formula	space group	case	functional	remark	result	experiment
HfGe4SiN8	R3m	-	PET-OMAD-S (machine-learned potential)	without LO-TO splitting	highest phonon wavenumber at q = 0 (without LO–TO splitting) 955 cm⁻¹	-
GaBNSb	P-6m2, no. 187	-	r²SCAN+D4	-	DOS within ~0.2 eV of EF 0.050 states/eV per atom	-
Pb2F2ClBr	P4mm, no. 99	+3% uniaxial strain along [100]	PET-MAD-S 1.6 (machine-learned potential)	-	strain energy 3.078 meV per atom; applied uniaxial stress (σ > 0 for tension) 1.492 GPa	-
rocksalt LuN	-	-	LAK	-	calculated minimum direct energy gap 1.486 eV	smallest direct gap 1.6 eV (optical interband edge)
ReSTe	P3m1	-	PBE+D3(BJ)	-	DOS within ~0.4 eV of EF 0.709 states/eV per atom	-
CoTa2O6	P42/mnm	spins ferromagnetic	PBEsol	-	magnetization M 0.33 μB/atom	-
ordered Zn0.25Cd0.75Te	P-43m, no. 215	-3.6% uniaxial strain along [110], other dimensions held	PBE	without LO-TO splitting	highest phonon wavenumber at q = 0 (without LO–TO splitting) 201 cm⁻¹	-
YSc2Al2N5	Imm2, no. 44	-	AM05	doubtful: it includes the strain energy of another functional's geometry	enthalpy of formation -1.63 eV atom⁻¹	-
bcc As	-	at 0.5 GPa	PBE	-	calculated bandgap 0.00 eV	As (amorphous) at ambient pressure: band gap 1.18 eV (300 K)
ordered HgS0.5Se0.5	P-4m2, no. 115	on the lattice of Cd2SSe	PBE	doubtful: the k-mesh, or the interpolation on it, may be too coarse	Voigt–Reuss–Hill shear modulus 11.51 GPa; Hill Young's modulus EH 32.27 GPa; elastic tensor component C11 76.87 GPa; elastic tensor component C12 36.87 GPa; elastic tensor component C13 50.12 GPa; elastic tensor component C33 63.13 GPa	-
BaCaTi2O6	P4/mmm	+1.6% uniaxial strain along [110]	r2SCAN	-	lattice constant a 3.956 Å; c-axis length 7.817 Å; crystal density 5.012 g/cm^3; mean NN distance 2.108 Å; shortest Ba–X distance (X in the first shell) 2.770 Å; longest Ba bond length in the first coordination shell 2.857 Å	-
Cu3TaSe4	P-43m, no. 215	-	PBE	-	volume 23.7 Å³ per atom	-